First-principles data

Task: estimate the RPBE result for Al₂PAs (space group No. 160) (+3% (0001) biaxial strain).
Answer: calculated minimum vertical band gap 1.594 eV

Q: What does PET-OMAD-S (machine-learned potential) give for Nb₅Al₂C₃ (space group No. 166) (+2.25% (0001) biaxial strain)?
A: The mean atomic volume is 14.1 Å^3/atom.

Q: What does DFT-PBE give for MgCd3S2Te2 (space group P3m1) (on the lattice of MgZn3S2Te2) (remark: without LO-TO splitting)?
A: The highest optical phonon frequency at Γ is 393 cm-1.

Task: estimate the PET-OMAD-S (machine-learned potential) result for Pt₄GeSi₃ (space group No. 6) (remark: without LO-TO splitting).
Answer: highest optical phonon frequency at Γ 401 cm-1

Task: estimate the PBE+D3(BJ) result for Ge₃Se₂S₄ (space group No. 2) (remark: doubtful: the gap is so narrow that the bands may be inverted).
Answer: hole effective mass (harmonic mean over directions) 0.609 m0

Task: estimate the PW91 result for rutile-type CoF₂.
Answer: magnetization M 1.00 μB/atom

Task: estimate the DFT (LDA) result for Ge4SSe3 (space group Pm) (-0.5% uniaxial strain along [001]).
Answer: calculated energy gap 0.73 eV
As measured, GeS0.25Se0.75 (alloy, Pnma) has a band gap of 1.27 eV (nanostructure, diffuse reflectance).

Task: estimate the DFT (r2SCAN) result for MgZnHfSnO6 (space group R3).
Answer: calculated minimum vertical band gap 3.946 eV

Task: estimate the DFT-PBEsol result for SnPb₃S₄ (space group No. 65).
Answer: cell parameter a 8.294 Å, unit-cell edge length b 11.72 Å, lattice constant c 4.145 Å, mass per unit volume 7.156 g/cm3, avg. NN distance rNN 2.914 Å and min. S–1NN distance 2.896 Å

Q: What does DFT-PBEsol give for rock-salt TiC (space group Fm-3m)?
A: The E_form is -0.90 eV per atom.
Experimentally, it has a formation enthalpy of -43.85 kcal/mol (cubic).

Task: estimate the DFT-PBE result for TaNiGa₂ (space group No. 139).
Answer: DOS near EF (about ±0.2 eV) 1.308 states/eV per atom and average Fermi velocity 2.171 10⁵ m/s

Q: What does DFT-PBE give for Bi2FeAlO6 (space group R3) (+3% uniaxial strain along [0001], other dimensions held)?
A: The avg. NN distance rNN is 1.997 Å, the min. Fe–1NN distance is 1.949 Å and the longest Fe–neighbour distance in the first coordination sphere is 2.257 Å.

Task: estimate the DFT (LDA) result for PtNiAl3 (space group P3m1) (at 4 GPa).
Answer: mean atomic volume 14.1 Å^3/atom

Q: What does DFT-PBE give for NdMnGa₃ (space group No. 62)?
A: The cell parameter a is 8.549 Å, the unit-cell edge length b is 4.233 Å and the lattice constant c is 10.73 Å.

Q: What does HSEsol give for a sheet of HfS2?
A: The calculated minimum vertical band gap is 2.905 eV.

Q: What does DFT (r2SCAN) give for L12 Pt₃Ga?
A: The E_form is -0.46 eV per atom.
Experimentally, Pt3Ga (Pm-3m) has a formation enthalpy of -165 kJ/mol (powder, direct synthesis calorimetry at 1373 K).